First-principles data

SnPb3SSe2Te (#47)
functional: PBEsol
atomic volume: 28.3 Å3/atom

In2Al3P2As3 (#160)
functional: PET-OMAD-S (machine-learned potential)
atomic volume: 23.9 Å3/atom

manganese titanate-II
functional: PET-OMat-S (machine-learned potential)
remark: not the ground state
atomic volume: 11.1 Å3/atom
measured: MnTiO3 (R-3): volume = 10.89 Å³/atom (diffraction)

CoIr2 (#15)
functional: PBEsol
atomic volume: 12.8 Å3/atom

NiRuSi4 (#123)
functional: PET-OMat-S (machine-learned potential)
atomic volume: 14.3 Å3/atom

alpha-quartz silica (#152)
functional: SevenNet-l3i5+D3(BJ) (machine-learned potential)
atomic volume: 12.6 Å3/atom
measured: volume = 12.55 Å³/atom (diffraction)

Ta6B4AlSi (#12)
functional: LDA
atomic volume: 13.5 Å3/atom

ZrTi4N5 (#87)
functional: PET-OMAD-S (machine-learned potential)
atomic volume: 9.8 Å3/atom